First-principles data

GeSi7 (P-4m2), -3% uniaxial strain along [001]
functional: WC
E_strain: 6.580 meV atom⁻¹
tension-positive uniaxial stress: -3.249 GPa

InCuS2 (R3m)
functional: DFT (r2SCAN)
average volume per atom: 21.2 A^3/atom
experimental value: InCuS2 (I-42d): volume 21.22 Å³/atom (diffraction)